DFT results

Task: estimate the PBEsol result for the Fe-Co-Cd-Pb compound FeCoCdPb [#99].
Answer: V/N 16.2 Å^3/atom

Q: What does PET-MAD-S 1.6 (machine-learned potential) give for Au?
A: The V/N is 17.8 Å^3/atom.
In experiments on Au (Fm-3m), the volume is 16.88 Å³/atom (293 K, diffraction).

Q: What does rev-vdW-DF2 give for Cd$_3$ZnSe$_4$ (cadmium zinc selenide) [#156]?
A: The V/N is 28.1 Å^3/atom.

Q: What does PW91 give for the Ca-Zn-Cu compound CaZn$_2$Cu$_3$ [#65] (under uniaxial strain of -3% in the [100] direction)?
A: The V/N is 16.0 Å^3/atom.

Task: estimate the PBEsol result for GeTiO$_4$ [#65].
Answer: V/N 10.0 Å^3/atom

Task: estimate the PBE result for MnMoCS [#187].
Answer: V/N 11.9 Å^3/atom

Task: estimate the PBE result for InGa$_2$AlS$_6$ (indium gallium aluminum sulfide) [#146].
Answer: V/N 19.4 Å^3/atom

Q: What does SevenNet-0 (machine-learned potential) give for polarite (BiPd)?
A: The V/N is 22.0 Å^3/atom.
Measurements on it find a volume of 20.90 Å³/atom (diffraction).

Q: What does PBEsol give for Cd$_6$ZnSTe$_6$ [#8] (+1% equibiaxial strain in (100))?
A: The V/N is 32.1 Å^3/atom.

Task: estimate the MEAM (force field) result for Ni (at 4.5 GPa).
Answer: V/N 10.7 Å^3/atom
Experiment gives Ni (Fm-3m) at ambient pressure a volume of 10.94 Å³/atom (diffraction).

Task: estimate the r²SCAN result for Y3BiO4Se2 [Amm2].
Answer: V/N 17.8 Å^3/atom

Q: What does EAM (force field) give for the Fe-Pt-Ni compound Fe$_5$Pt$_3$Ni$_4$ [#6] (+1.2% equibiaxial strain in (001))?
A: The V/N is 11.8 Å^3/atom.

Task: estimate the r²SCAN result for CuSn [Pm-3m].
Answer: V/N 18.4 Å^3/atom
In experiments on CuSn (P63/mmc), the volume is 19.33 Å³/atom (diffraction).

Q: What does MACE-MPA-0 (machine-learned potential) give for the Au-Pb-Sn compound AuPb$_2$Sn$_2$ [#37] (+2% equibiaxial strain in (001))?
A: The V/N is 28.6 Å^3/atom.

Q: What does MACE-MPA-0+D3(BJ) (machine-learned potential) give for Pb$_2$ZrTiO$_6$ (lead zirconium titanium oxide) [#107]?
A: The V/N is 13.7 Å^3/atom.

Task: estimate the MACE-MPA-0 (machine-learned potential) result for Sn3Sb4 [P63/m] (at 1.5 GPa) (remark: doubtful: the cell's symmetry or starting geometry may have kept it from a lower structure).
Answer: V/N 28.3 Å^3/atom